{"formula": "sodium tantalum niobium oxide (Na2TaNbO6)", "sg": "P4/mmm", "xc": "LDA", "calculated band gap [eV]": 1.70}
{"formula": "CaCl2", "case": "sheet, -1.5% uniaxial strain in its plane, at right angles to a shortest lattice vector", "xc": "PBEsol", "calculated band gap [eV]": 5.71}
{"formula": "LiO4I", "sg": "I41/a", "xc": "PBE0@PBE", "calculated band gap [eV]": 4.40}
{"formula": "SnTiSSe3", "sg": "P3m1", "xc": "r2SCAN+rVV10", "calculated band gap [eV]": 0.22}
{"formula": "SnSi4Ge5", "sg": "Imm2", "case": "ε_biax = +2% in the (001) plane, all other strains zero", "xc": "LDA", "calculated band gap [eV]": 0.29}
{"formula": "CdGe2Br6", "sg": "P-3m1", "xc": "HSE06", "calculated band gap [eV]": 3.00}
{"formula": "SC16 CuBr", "observed": "CuBr (γ, F-43m): band gap = 3.08 eV (0 K, direct)", "xc": "GFN1-xTB (tight binding)", "calculated band gap [eV]": 1.26}
{"formula": "NbMnCoAl intermetallic", "sg": "F-43m", "case": "ε_biax = -1.5% in the (001) plane, all other strains zero", "xc": "LDA", "calculated band gap [eV]": 0.00}
{"formula": "copper oxide (Cu2O)", "sg": "Pn-3m", "case": "-1.5% strain applied along the [111] axis", "observed": "unstrained Cu2O (Pn-3m): band gap = 2.1 eV (direct)", "xc": "GW (G₀W₀@LDA)", "calculated band gap [eV]": 1.35}
{"formula": "wurtzite MgO", "observed": "MgO (Fm-3m): band gap = 7.8 eV (direct)", "xc": "SCAN", "calculated band gap [eV]": 4.18}
{"formula": "aluminum gallium oxide (Al3GaO6)", "sg": "R3", "observed": "Al3GaO6 (alloy, R-3c): band gap = 7.88 eV (film, XPS energy-loss onset)", "xc": "r2SCAN", "calculated band gap [eV]": 5.74}
{"formula": "B3Al2Sb5", "sg": "C2", "xc": "HSE06@PBE", "calculated band gap [eV]": 1.19}
{"formula": "Ge2SbS2I3", "sg": "Cmcm", "case": "at 0.5 GPa", "xc": "TASK", "calculated band gap [eV]": 1.40}
{"formula": "Li2Fe2PAs", "sg": "P4mm", "case": "-2.25% strain applied along the [001] axis", "xc": "PBE", "calculated band gap [eV]": 0.00}
{"formula": "rhombohedral Sb2Se3", "observed": "Sb2Se3 (phase not stated): band gap = 1.2 eV (direct, approximate)", "xc": "vdW-DF2", "remark": "doubtful: the gap is so narrow that the bands may be crossed or inverted", "calculated band gap [eV]": 0.12}
{"formula": "orthorhombic ZnSiN2", "sg": "Pna21", "case": "at 20 GPa", "xc": "r2SCAN", "calculated band gap [eV]": 4.57}
{"formula": "ZrSi7C8", "sg": "Pm", "xc": "r2SCAN", "calculated band gap [eV]": 1.91}
{"formula": "MgSnO2", "sg": "P4mm", "xc": "LDA+U", "calculated band gap [eV]": 1.50}
{"formula": "Ge2Sc2Se5", "sg": "P-3m1", "case": "same cell size and shape as Ge2Ga2Se5", "xc": "HSE06", "calculated band gap [eV]": 1.13}
{"formula": "Li6PAs", "sg": "P4/mmm", "xc": "PBEsol", "calculated band gap [eV]": 0.00}
{"formula": "cobalt silver silicide (CoAgSi2)", "sg": "Pmn21", "xc": "PBE", "calculated band gap [eV]": 0.00}
{"formula": "gallium aluminum antimonide (GaAlSb2)", "sg": "P3m1", "xc": "GW (G₀W₀@PBE)", "calculated band gap [eV]": 0.85}
{"formula": "Mg2GeSnN4", "sg": "Pc", "case": "+2% biaxial strain in the (001) plane", "xc": "PBEsol", "calculated band gap [eV]": 1.51}
{"formula": "Al2SeS", "sg": "Pmn21", "case": "under uniaxial strain of +1% in the [001] direction, other dimensions fixed", "xc": "LDA", "calculated band gap [eV]": 1.62}